r²SCAN+rVV10//rev-vdW-DF2 predicts that monoclinic MoO₂ (remark: not checked against measurements) has a ΔH_f of -2.2 eV/atom. As measured, it has a formation enthalpy of -588.9 kJ/mol, or -2.035 eV/atom (298 K).
rev-vdW-DF2 predicts that NbBr4 (space group C2/m) (remark: not checked against measurements) has a ΔH_f (from solid Nb and Br₂ gas) of -1.2 eV/atom.
rev-vdW-DF2 predicts that Pd₂B (space group No. 58) (remark: not checked against measurements; counts from a falsely ferromagnetic state of an element) has a ΔH_f of -0.3 eV/atom.
r²SCAN+rVV10//rev-vdW-DF2 in VASP gives α-MoSi₂ (space group No. 139) a ΔH_f of -0.5 eV/atom. In the lab, it shows a formation enthalpy of -137.1 kJ/mol (298 K, combustion calorimetry).
optB88-vdW//rev-vdW-DF2 predicts that CoP₂ (space group No. 14) (remark: not checked against measurements) has a ΔH_f (from solid Co and black phosphorus) of -0.5 eV/atom.
RPBE//rev-vdW-DF2 gives B1 NbC (remark: not checked against measurements) a ΔH_f of -0.5 eV/atom. Experimentally, NbC (Fm-3m) has a formation enthalpy of -138 kJ/mol (298 K).
optB88-vdW//rev-vdW-DF2 gives AlSc₂ (space group No. 194) a ΔH_f of -0.4 eV/atom.
optB88-vdW//rev-vdW-DF2 predicts that NbZn16 (space group Cmcm) (remark: not checked against measurements) has a ΔH_f of 0.0 eV/atom.
RPBE on r²SCAN geometries predicts that TaN (space group No. 187) has a ΔH_f of -0.9 eV/atom. Experiment gives TaN (phase not stated) a formation enthalpy of -252.4 kJ/mol (298 K).
rev-vdW-DF2 gives TiCl₂ (space group No. 160) (remark: not checked against measurements) a ΔH_f of -1.7 eV/atom. In the lab, TiCl2 (P-3m1) shows a formation enthalpy of -513.8 kJ/mol (298 K).
r2SCAN gives Ti₂CN (space group No. 141) a ΔH_f of -1.5 eV/atom.
r²SCAN+rVV10//rev-vdW-DF2 predicts that ScBr3 (space group R-3) (remark: not checked against measurements; has imaginary modes; counts from a magnetic state of an element, which rev-vdW-DF2 finds nonmagnetic) has a ΔH_f (from solid Sc and Br₂ gas) of -2.2 eV/atom.
r²SCAN+rVV10//rev-vdW-DF2 predicts that tetragonal Mo₂B (remark: not checked against measurements) has a ΔH_f of -0.3 eV/atom. When Mo2B (I4/mcm) is measured, the formation enthalpy is -25.5 kcal/mol (298 K).
optB88-vdW//rev-vdW-DF2 predicts that rutile-type NiF₂ (remark: not checked against measurements; open d shells are described poorly without a U) has a ΔH_f of -1.9 eV/atom. As measured, it has a formation enthalpy of -157.5 kcal/mol (298 K).
r²SCAN+rVV10//rev-vdW-DF2 gives Zn₁₃Rh (space group No. 12) (remark: not checked against measurements) a ΔH_f of -0.1 eV/atom.
r²SCAN+rVV10//rev-vdW-DF2 predicts that Cu₄O₃ (space group No. 70) (remark: not checked against measurements; open d shells are described poorly without a U) has a ΔH_f of -0.7 eV/atom.
r²SCAN+rVV10//rev-vdW-DF2 predicts that MoOF4 (space group P21/c) (remark: not checked against measurements; has imaginary modes) has a ΔH_f (from solid Mo and O₂ gas and F₂ gas) of -2.6 eV/atom.
rev-vdW-DF2 predicts that RhI₃ (space group No. 12) (remark: not checked against measurements) has a ΔH_f (from solid Rh and I₂ gas) of -0.6 eV/atom.
optB88-vdW//rev-vdW-DF2 gives cementite-type Co₃C (remark: not checked against measurements) a ΔH_f of 0.1 eV/atom. Measurements on it find a formation enthalpy of 3.95 kcal/mol (298 K).
optB88-vdW//rev-vdW-DF2 gives WF₆ (space group No. 62) (remark: not checked against measurements; has imaginary modes) a ΔH_f of -2.8 eV/atom. In the lab, WF6 (phase not stated) shows a formation enthalpy of -418.2 kcal/mol (solid, referred to 298 K, above its melting point).
rev-vdW-DF2 gives BiI3-type VI₃ (remark: not checked against measurements; open d shells are described poorly without a U) a ΔH_f (from solid V and I₂ gas) of -0.8 eV/atom.
optB88-vdW//rev-vdW-DF2 predicts that Ta₂O₅ (space group No. 12) (remark: not checked against measurements; has imaginary modes) has a ΔH_f of -3.1 eV/atom. Measurements on Ta2O5 (phase not stated) find a formation enthalpy of -489 kcal/mol (298 K).
rev-vdW-DF2 gives Co2Si (space group Pnma) (remark: a lower electronic state may exist) a ΔH_f of -0.4 eV/atom. In the lab, it shows a formation enthalpy of -27.6 kcal/mol, or -0.399 eV/atom (298 K, listed as formation energy).
r²SCAN+rVV10//rev-vdW-DF2 gives orthorhombic WO₂ (remark: not checked against measurements) a ΔH_f of -2.1 eV/atom. In the lab, WO2 (P21/c) shows a formation enthalpy of -570 kJ/mol (298 K).
RPBE//rev-vdW-DF2 gives L12 ScAl₃ (space group No. 221) a ΔH_f of -0.4 eV/atom. Measurements on it find a formation enthalpy of -174 kJ/mol (L12 ordered cubic, 300 K).
r²SCAN+rVV10//rev-vdW-DF2 gives β′-MoO3 (space group P21/c) (remark: not checked against measurements) a ΔH_f of -2.1 eV/atom. When MoO3 (Pnma) is measured, the formation enthalpy is -745.3 kJ/mol, or -1.931 eV/atom (298 K, Kubaschewski thermochemical tables).
RPBE//rev-vdW-DF2 gives NbP₂ (space group No. 12) (remark: not checked against measurements) a ΔH_f (from solid Nb and black phosphorus) of -0.7 eV/atom.
RPBE on r²SCAN geometries gives Ta₅N₆ (space group No. 193) a ΔH_f of -0.9 eV/atom.
r2SCAN predicts that AlNi (space group No. 221) has a ΔH_f of -0.7 eV/atom. Experimentally, it has a formation enthalpy of -118.5 kJ/mol, or -0.6141 eV/atom (β).
r²SCAN+rVV10//rev-vdW-DF2 in VASP gives D022 Al3Ta (space group I4/mmm) a ΔH_f of -0.4 eV/atom. In experiments on it, the formation enthalpy is -95.3 kJ/mol (298 K, Knudsen effusion mass spectrometry).
r²SCAN+rVV10 on rescaled r²SCAN geometries predicts that RuO2 (space group P42/mnm) (remark: run without spin, though r2SCAN would give the crystal moments) has a ΔH_f of -1.2 eV/atom. As measured, it has a formation enthalpy of -72.8 kcal/mol (298 K).
r²SCAN+rVV10 on rescaled r²SCAN geometries predicts that MoC (space group No. 187) has a ΔH_f of -0.2 eV/atom. Experimentally, MoC (P-6m2) has a formation enthalpy of -8.4 kJ/mol (simple hexagonal, 298 K).